Calculated properties

Measurements on MnAuSb (F-43m) find a volume of 21.58 Å³/atom (diffraction). When MnAuSb (space group #129) is calculated with PET-OMat-S (machine-learned potential), the mean atomic volume is 22.1 Å³/atom. Experiment gives unstrained CsNiCl3 (P63/mmc) a volume of 25.93 Å³/atom (100 K, diffraction). We ran MACE-MPA-0+D3(BJ) (machine-learned potential) on CsNiCl<sub>3</sub> (space group #194) (+1.2% uniaxial strain along [0001]) and found that its mean atomic volume is 27.0 Å³/atom. We ran PBE on Sn<sub>3</sub>SiGe<sub>4</sub> (space group #146) (+2% biaxial strain in the (0001) plane) and found that its mean atomic volume is 25.8 Å³/atom. Experimentally, unstrained Sb (R-3m) has a volume of 29.96 Å³/atom (4 K, diffraction). We ran CHGNet 0.3.0 (machine-learned potential) on rhombohedral Sb (space group #166) (+2% biaxial strain in the (0001) plane) and found that its mean atomic volume is 30.7 Å³/atom. As measured, KBe2BO3F2 (R32) at ambient pressure has a volume of 11.78 Å³/atom (diffraction). When KBe2BO3F2 (space group R32) (at 20 GPa) is calculated with LDA, the mean atomic volume is 7.8 Å³/atom. We ran rev-vdW-DF2 on W<sub>3</sub>MoSe<sub>5</sub>Te<sub>3</sub> (space group #156) and found that its mean atomic volume is 22.4 Å³/atom. We ran MACE-MPA-0 (machine-learned potential) on SrInGe (space group Pnma) (+2% uniaxial strain along [100]) and found that its mean atomic volume is 28.1 Å³/atom. In experiments on GaP (F-43m), the volume is 20.24 Å³/atom (diffraction). When GaP (space group Pa-3) is calculated with RPBE, the mean atomic volume is 20.0 Å³/atom. When Nb<sub>5</sub>C<sub>2</sub>N<sub>3</sub> (space group #166) (+0.5% biaxial strain in the (10-10) plane) is calculated with PBE, the mean atomic volume is 11.1 Å³/atom. We ran optB88-vdW on CdSnTe<sub>2</sub> (space group #187) and found that its mean atomic volume is 41.3 Å³/atom. We ran PBE on Ge<sub>3</sub>C (space group #115) (+1% uniaxial strain along [100]) and found that its mean atomic volume is 17.7 Å³/atom. We ran PET-MAD-S 1.6 (machine-learned potential) on C<sub>5</sub>Si<sub>7</sub> (space group #8) and found that its mean atomic volume is 12.0 Å³/atom. When Sn<sub>2</sub>SeTe (space group #123) (+2.25% biaxial strain in the (100) plane) is calculated with r²SCAN+rVV10, the mean atomic volume is 30.2 Å³/atom. We ran PBE on VW (space group Cmmm) (-4.5% biaxial strain in the (001) plane) and found that its mean atomic volume is 14.2 Å³/atom. We ran PET-MAD-S 1.6 (machine-learned potential) on MgAg<sub>2</sub> (space group #71) (-1.5% uniaxial strain along [001]) and found that its mean atomic volume is 17.7 Å³/atom. Measurements on Ba2ZnO3 (C2/c) find a volume of 17.36 Å³/atom (diffraction). When Ba2ZnO3 (space group C2/c) is calculated with PBE, the mean atomic volume is 18.0 Å³/atom.